[DFT (PBE)] La2LuAlO6 in C2/m: electron band mass = 1.20 mₑ
[DFT (PBEsol)] InAlCO in P3m1, -1.2% biaxial strain in the (0001) plane: cell length a = 3.378 Å, c-axis lattice parameter = 5.454 Å, theoretical density = 5.232 g/cc, mean NN distance = 1.988 Å, minimum first-shell distance around Al = 1.918 Å, longest Al bond length in the first coordination shell = 1.998 Å
[DFT-LDA] SrCaTi2O6 in P4/mmm: calculated direct band gap = 1.918 eV
[HSEsol] WMoO6 in P4mm, -0.8% uniaxial strain along [100]: calculated VBM–CBM gap = 1.14 eV
[DFT (PBE)] α-zirconium monosilicide: longest Si bond length in the first coordination shell = 2.931 Å
[HSE06@PBE] yttrium niobate in P21/c, -1.5% biaxial strain in the (100) plane: calculated direct band gap = 4.194 eV [lab value: unstrained YNbO4 (C2/c): band gap = 4.1 eV]
[HSE03] B2PN, two-dimensional crystal: electron affinity χ = 2.85 eV
[DFT-LDA] MoSSe in P-6m2: calculated VBM–CBM gap = 0.69 eV [lab value: MoSSe (P3m1): optical gap = 1.68 eV (film, 1 layer, photoluminescence)]
[DFT (PBEsol)] tungsten disulphide in Pnma: atomic volume = 17.6 Å^3/atom [lab value: WS2 (R3m): volume = 17.74 Å³/atom (diffraction)]
[DFT (PBEsol)] PbAl2SnO6 in R32: formation energy from the elements = -2.04 eV atom⁻¹
[PET-MAD-S 1.6+D3(BJ) (machine-learned potential)] W2SSe3 in P-6m2, -1% uniaxial strain along [11-20]: strain energy = 1.243 meV per atom, uniaxial stress (tension positive) = -1.997 GPa
[DFT (PBEsol)] γ-titanium aluminide, +1% uniaxial strain along [100]: atomic volume = 15.9 Å^3/atom
[r2SCAN meta-GGA] Ti2MoAlC2 in P63mc, -1% biaxial strain in the (11-20) plane: ε⊥ (normal to the (11-20) plane) = 0.546 %
[HSE06@PBE] trigonal potassium fluorogermanate: calculated direct band gap = 8.478 eV
[optB86b-vdW] Sr2SnRuO6 in I4/m (remark: doubtful: it includes the strain energy of another functional's geometry): formation energy from the elements = -2.20 eV atom⁻¹
[DFT (PBE)] VCoSi in F-43m: cell length a = 5.417 Å, theoretical density = 5.765 g/cc, mean NN distance = 2.346 Å, minimum first-shell distance around Co = 2.346 Å, longest Co bond length in the first coordination shell = 2.346 Å
[DFT (PBE)] hexagonal tungsten carbide in P-6m2, at 12 GPa: ρλ product along [001] = 28.41 10⁻¹⁶ Ω m²
[DFT (PBEsol)] InGaAlSb3 in P3m1: softest optical mode frequency at q = 0 (negative if unstable) = 33.88 cm⁻¹
[r2SCAN+D3(BJ)] PNbS4 in Cm: atomic volume = 18.5 Å^3/atom
[DFT (PBE)] Y2RhZn in P4/mmm: softest optical mode frequency at q = 0 (negative if unstable) = 91.04 cm⁻¹
[PET-OMAD-S (machine-learned potential)] MoPt2Si3 in Pmc21: atomic volume = 14.5 Å^3/atom [lab value: volume = 14.57 Å³/atom (293 K, diffraction)]
[HSE06@PBE] GaBP2 in R3m, +1% uniaxial strain along [0001]: calculated direct band gap = 2.143 eV
[DFT (PBE)] D03 triiron aluminide: density of states within about 0.2 eV of the Fermi energy = 0.902 states/eV per atom, mean carrier speed at the Fermi energy = 2.546 10⁵ m/s, spin polarization near the Fermi level = -48.11 %, elastic tensor component C12 = 159.8 GPa, elastic tensor component C44 = 142.3 GPa, highest spin magnetic moment among all atomic sites = 2.393 μB [lab value: C12 = 131 GPa (sound velocities), C44 = 138 GPa (sound velocities), ordered moment = 1.46 μB (for Fe, Fe II site, average)]
[PET-OMat-S (machine-learned potential)] FeCoB2 in Amm2: bulk modulus = 281 GPa